First-principles data

BeNaP in P-6m2 by AM05 (remark: doubtful) → reciprocal of the direction-averaged inverse hole effective mass 0.603 m0
IrAlF6 in R-3 by HISS (remark: doubtful) → reciprocal of the direction-averaged inverse hole effective mass 5.644 m0
Bi2Ca5O2 in P4/mmm by HISS+SOC → reciprocal of the direction-averaged inverse hole effective mass 0.176 m0, shear modulus (VRH average) 35.64 GPa, polycrystalline Young's modulus (Hill) 88.04 GPa, stiffness matrix element C11 90.09 GPa, stiffness matrix element C12 55.50 GPa, stiffness matrix element C13 24.36 GPa
AgNa2RbS2 in Pnnm by r2SCAN+D3(BJ) (remark: doubtful) → reciprocal of the direction-averaged inverse hole effective mass 2.012 m0
Al2Cu2S3Se in C2 by DFT (PBEsol) → reciprocal of the direction-averaged inverse hole effective mass 0.532 m0, shear modulus (VRH average) 34.39 GPa, polycrystalline Young's modulus (Hill) 91.08 GPa, highest Γ-point phonon frequency of the simulation cell 430.2 cm⁻¹, enthalpy of mixing ΔH_mix from the I-42d end members CuAlSe2 and CuAlS2 4.611 meV per atom, polycrystalline Poisson's ratio ν (Hill average) 0.324
CuOSY in P4/nmm by r2SCAN meta-GGA → reciprocal of the direction-averaged inverse hole effective mass 0.888 m0
Pb3Se2Sn2Te3 in R3m by HSE06 hybrid DFT (remark: doubtful) → reciprocal of the direction-averaged inverse hole effective mass 0.132 m0
GeSi4C5 in Imm2 by r2SCAN meta-GGA (remark: doubtful) → reciprocal of the direction-averaged inverse hole effective mass 0.521 m0
F3InZn in Pm-3m by mBJ → reciprocal of the direction-averaged inverse hole effective mass 1.661 m0
Cd8S3SeTe4 in P3m1 by EV93 → reciprocal of the direction-averaged inverse hole effective mass 0.312 m0
SrN3F in P21/m by vdW-DF-cx (remark: doubtful) → reciprocal of the direction-averaged inverse hole effective mass 4.044 m0
BrClN in P-1 by rVV10 → reciprocal of the direction-averaged inverse hole effective mass 1.636 m0, shear modulus (VRH average) 4.35 GPa, polycrystalline Young's modulus (Hill) 11.31 GPa, polycrystalline Poisson's ratio ν (Hill average) 0.301
Mg3Se2Te in Imm2 by DFT (PBEsol) → reciprocal of the direction-averaged inverse hole effective mass 0.723 m0, shear modulus (VRH average) 13.79 GPa, polycrystalline Young's modulus (Hill) 37.39 GPa, polycrystalline Poisson's ratio ν (Hill average) 0.356, polycrystalline longitudinal sound velocity 4.198 km/s
SnSi5 in I-4m2 by GLLB-SC → reciprocal of the direction-averaged inverse hole effective mass 0.204 m0
BCu2InSe4 in I-4 by DFT (PBEsol) → reciprocal of the direction-averaged inverse hole effective mass 0.188 m0, shear modulus (VRH average) 31.51 GPa, polycrystalline Young's modulus (Hill) 83.32 GPa, stiffness matrix element C11 105.2 GPa, stiffness matrix element C12 61.34 GPa, stiffness matrix element C13 65.25 GPa
HgTe4Zn3 in Pmm2 by DFT (PBEsol) → reciprocal of the direction-averaged inverse hole effective mass 0.128 m0, shear modulus (VRH average) 21.05 GPa, polycrystalline Young's modulus (Hill) 55.09 GPa, polycrystalline Poisson's ratio ν (Hill average) 0.309, polycrystalline longitudinal sound velocity 3.446 km/s, polycrystalline transverse sound velocity 1.813 km/s
InLi5O4 in P2/m by r2SCAN meta-GGA (remark: doubtful) → reciprocal of the direction-averaged inverse hole effective mass 1.818 m0
AlGaNP in Cc by TM (remark: doubtful) → reciprocal of the direction-averaged inverse hole effective mass 0.415 m0
Al5P4Sb in Cm by DFT-LDA → reciprocal of the direction-averaged inverse hole effective mass 0.341 m0
CaH6LaNa in P3 by DFT (PBEsol) (remark: doubtful) → reciprocal of the direction-averaged inverse hole effective mass 1.663 m0
Ba2O9SrW2 in R-3m by DFT (PBEsol) (remark: doubtful) → reciprocal of the direction-averaged inverse hole effective mass 1.549 m0
Mg2CdZnO4 in P-4m2 by r2SCAN+D3(BJ)-ATM → reciprocal of the direction-averaged inverse hole effective mass 0.863 m0
NaSScSe in R3m by LAK (remark: doubtful) → reciprocal of the direction-averaged inverse hole effective mass 0.515 m0
Al2AsB2P3 in Pm by DFT (PBEsol) → reciprocal of the direction-averaged inverse hole effective mass 0.432 m0, shear modulus (VRH average) 70.83 GPa, polycrystalline Young's modulus (Hill) 174.1 GPa, highest Γ-point phonon frequency of the simulation cell 697.5 cm⁻¹, enthalpy of mixing ΔH_mix from the Pmn21 end members AlBP2 and AlBAs2 -13.75 meV per atom, polycrystalline Poisson's ratio ν (Hill average) 0.229
Cs5CuSbAs in R3m by EV93 → reciprocal of the direction-averaged inverse hole effective mass 0.992 m0
B3InN4 in P-43m by GFN1-xTB (tight binding) → reciprocal of the direction-averaged inverse hole effective mass 1.077 m0, shear modulus (VRH average) 123.6 GPa, polycrystalline Young's modulus (Hill) 318.3 GPa, stiffness matrix element C11 382.3 GPa, stiffness matrix element C12 182.7 GPa
InPbI2Br in Cm by r2SCAN meta-GGA → reciprocal of the direction-averaged inverse hole effective mass 0.694 m0
Fe2IKO6 in R3 by PBEsol+SOC (remark: doubtful) → reciprocal of the direction-averaged inverse hole effective mass 2.358 m0
InO3Sb in Pna21 by AM05 → reciprocal of the direction-averaged inverse hole effective mass 1.588 m0
K6B2SbAsP2 in P1 by DFT (PBEsol) → reciprocal of the direction-averaged inverse hole effective mass 1.117 m0, shear modulus (VRH average) 7.24 GPa, polycrystalline Young's modulus (Hill) 19.12 GPa, highest Γ-point phonon frequency of the simulation cell 1040 cm⁻¹, enthalpy of mixing ΔH_mix from the P1 end members K6B2AsP3 and K6B2Sb3As 0.064 meV per atom, polycrystalline Poisson's ratio ν (Hill average) 0.320
O7Si2Y2 in Fd-3m by DFT (PBEsol) → reciprocal of the direction-averaged inverse hole effective mass 1.448 m0, shear modulus (VRH average) 139.5 GPa, polycrystalline Young's modulus (Hill) 349.4 GPa, stiffness matrix element C11 427.2 GPa, stiffness matrix element C12 139.4 GPa [expt.: O7Si2Y2 (C2/m): shear modulus 65 GPa, Young's modulus 170 GPa]
BiCaCdK2Sb in I212121 by mTASK (remark: doubtful) → reciprocal of the direction-averaged inverse hole effective mass 0.549 m0